First-principles data

| compound | space group | system | theory | remark | result | experiment |
|---|---|---|---|---|---|---|
| GeO4Si | P2_1, #4 | - | DFT-PBEsol | - | lattice constant a 4.975 Å; lattice constant b 5.012 Å; lattice constant c 7.020 Å | - |
| Ba3O9SnTi2 | Cmm2, #35 | - | DFT-PBEsol | - | lattice constant a 5.662 Å; lattice constant b 16.99 Å; lattice constant c 4.099 Å | - |
| diiridium phosphide | Fm-3m, #225 | C_P center, 1 in 8 | DFT-PBE | - | lattice constant a 5.564 Å; mean distance from the doped site to its 8 nearest neighbours 2.337 Å; change in volume per atom -1.388 % | - |
| Ni2PdAu | Pmm2 | - | DFT-PBE | - | lattice constant a 2.754 Å; lattice constant b 4.303 Å; lattice constant c 4.751 Å; density 12.41 g/cm³; mean distance to the nearest neighbour 2.643 Å; mean distance from Ni to its 12 nearest neighbours 2.712 Å | - |
| lead titanate | R3m, #160 | - | DFT-PBEsol | - | lattice constant a 5.561 Å; density 8.174 g/cm³; mean distance to the nearest neighbour 1.996 Å; mean distance from Pb to its 12 nearest neighbours 2.807 Å | PbTiO3 (tetragonal, P4mm): density = 7.94 g/cm³ (calculated from crystal structure) |
| FeMnPdSi | F-43m, #216 | - | DFT-PBEsol | - | lattice constant a 5.809 Å | - |
| CuPt-ordered In2PAs | R3m | Ge substituting for In (next to 3 As and 1 P), 1 in 14 | DFT (r2SCAN) | - | lattice constant a 4.241 Å; lattice constant c 20.77 Å; mean distance from the doped site to its 4 nearest neighbours 2.488 Å; change in volume per atom -0.436 % | - |
| L11 PdPt | - | Zn_Pd center, 1 in 16 | DFT (LDA) | - | lattice constant a 2.729 Å; lattice constant c 13.43 Å; mean distance from the doped site to its 12 nearest neighbours 2.707 Å; change in volume per atom -0.297 % | - |
| Hf3S5Se | - | two-dimensional (2D) nanosheet | DFT-PBEsol | - | lattice constant a 6.265 Å; mean distance to the nearest neighbour 2.546 Å; height between the outermost atoms 3.065 Å; mean distance from Hf to its 6 nearest neighbours 2.554 Å | - |
| Al10MoW | P312, #149 | Zn_Al center (site 1 of 5), 10% Zn | DFT-PBEsol | - | lattice constant a 4.882 Å; lattice constant c 8.782 Å; mean distance from the doped site to its 12 nearest neighbours 2.766 Å; change in volume per atom -0.365 % | - |
| GeSiSn | P3m1, #156 | - | DFT-PBEsol | - | lattice constant a 4.172 Å; lattice constant c 10.20 Å | - |
| Se8Sn3Ti | P-3m1, #164 | Sb_Sn center (site 2 of 2), 1 in 9 | PBE+D3(BJ) | - | lattice constant a 3.761 Å; lattice constant c 23.86 Å; mean distance from the doped site to its 6 nearest neighbours 2.750 Å; change in volume per atom 0.440 % | - |
| As6Ga5In | Cm, #8 | - | DFT-PBE | - | lattice constant a 21.35 Å; lattice constant b 4.104 Å; lattice constant c 6.761 Å; β of the conventional cell 90.00 ° | - |
| Al4PAs3 | Pmm2 | - | DFT (r2SCAN) | - | lattice constant a 3.977 Å; lattice constant b 7.955 Å; lattice constant c 5.624 Å | - |
| N2TaV | P3m1, #156 | - | DFT-PBEsol | - | lattice constant a 3.057 Å; lattice constant c 5.716 Å; density 9.329 g/cm³; mean distance to the nearest neighbour 1.892 Å; mean distance from Ta to its 4 nearest neighbours 2.073 Å | - |
| CdS5Zn4 | I-4m2, #119 | - | DFT-PBE | - | lattice constant a 3.904 Å; lattice constant c 27.87 Å; density 4.177 g/cm³; mean distance to the nearest neighbour 2.381 Å; shortest distance between two atoms 2.361 Å | - |
| CGeSi2 | P3m1, #156 | P_Ge center, 1 in 9 | DFT (r2SCAN) | - | lattice constant a 3.449 Å; lattice constant c 5.864 Å; mean distance from the doped site to its 4 nearest neighbours 2.246 Å; change in volume per atom -0.637 % | - |
| Mn2AgAl | P4/mmm | - | DFT (LDA) | not the ground state | lattice constant a 2.691 Å; lattice constant c 7.300 Å | - |
| KLiTe | P4/nmm, #129 | under +1.5% of biaxial strain in the (001) plane | DFT-PBEsol | - | lattice constant a 4.849 Å; lattice constant c 7.551 Å | unstrained KLiTe (P4/nmm): a = 4.839 Å (Guinier X-ray powder diffraction) |
| dizirconium silicide | I4/mcm, #140 | - | DFT-PBEsol | - | lattice constant a 6.554 Å; lattice constant c 5.260 Å; density 6.191 g/cm³; mean distance to the nearest neighbour 2.742 Å; shortest distance between two atoms 2.630 Å | a = 6.612, c = 5.294 Å (CuAl2 type (C16), X-ray diffraction), density = 6.04 g/cm³ (Al2Cu type) |
| wurtzite aluminum phosphide | P6_3mc, #186 | S_P center, 25% S | DFT-PBE | - | lattice constant a 3.965 Å; lattice constant c 6.122 Å; mean distance from the doped site to its 4 nearest neighbours 2.382 Å; change in volume per atom -0.125 % | - |
| Al3Ru2 | I4/mmm, #139 | Hg_Al center (next to 6 Al and 8 Ru), 1 in 15 | DFT (r2SCAN) | - | lattice constant a 3.106 Å; lattice constant c 14.33 Å; mean distance from the doped site to its 14 nearest neighbours 2.853 Å; change in volume per atom 2.302 % | - |
| In2Ga3As5 | Cm | Si substituting for In (site 1 of 2), 1 in 6 | DFT-PBEsol | - | lattice constant a 7.159 Å; lattice constant b 4.132 Å; lattice constant c 16.79 Å; mean distance from the doped site to its 4 nearest neighbours 2.392 Å; change in volume per atom -1.272 % | - |
| HfO6Sr2Ti | I4/m, #87 | - | DFT (LDA) | - | lattice constant a 5.543 Å; lattice constant c 7.991 Å; density 6.731 g/cm³; mean distance to the nearest neighbour 2.076 Å; shortest distance between two atoms 1.941 Å | - |
| CdCrTe2 | R3m, #160 | - | DFT-PBEsol | - | lattice constant a 4.448 Å; lattice constant c 21.82 Å; density 5.591 g/cm³; mean distance to the nearest neighbour 2.694 Å; shortest distance between two atoms 2.662 Å | - |
| Ge3Si | P6_3mc, #186 | P_Si center, 1 in 8 | DFT-PBEsol | - | lattice constant a 3.970 Å; lattice constant c 12.98 Å; mean distance from the doped site to its 4 nearest neighbours 2.434 Å; change in volume per atom 0.037 % | - |
| palladium(II) selenide | P4_2/m, #84 | - | DFT-PBEsol | - | lattice constant a 6.713 Å; lattice constant c 6.913 Å | a = 6.727 Å (B34, PdS type) |
| InGa4P2As3 | R3m | - | DFT-PBE | - | lattice constant a 4.054 Å; lattice constant c 49.89 Å | - |
| ScInAl4N6 | Cm | Cd substituting for Al (site 2 of 2), 25% Cd | DFT-PBE | - | lattice constant a 5.823 Å; lattice constant b 10.09 Å; lattice constant c 5.307 Å; mean distance from the doped site to its 4 nearest neighbours 2.271 Å; change in volume per atom 8.500 % | - |
| Bi2SSb2SeTe4 | Cm, #8 | - | PBE+D3(BJ) | - | lattice constant a 19.59 Å; lattice constant b 4.231 Å; lattice constant c 7.330 Å; density 7.068 g/cm³; mean distance to the nearest neighbour 2.951 Å; β of the conventional cell 97.17 ° | - |
| cubic indium nitride | - | Si_In center, 1 in 16 | DFT-PBEsol | - | lattice constant a 4.931 Å; mean distance from the doped site to its 4 nearest neighbours 1.799 Å; change in volume per atom -2.821 % | - |
| SnSi3O8 | C2 | - | DFT (r2SCAN) | - | lattice constant a 7.153 Å; lattice constant b 7.103 Å; lattice constant c 7.158 Å; density 3.022 g/cm³; mean distance to the nearest neighbour 1.643 Å; mean distance from Sn to its 4 nearest neighbours 1.937 Å | - |